Benchmark for C5H9N3O (P21/c)

Volume
- lab: 8.61 Å³/atom (294 K, diffraction)
- calculated, r²SCAN+rVV10: 7.93 Å³/atom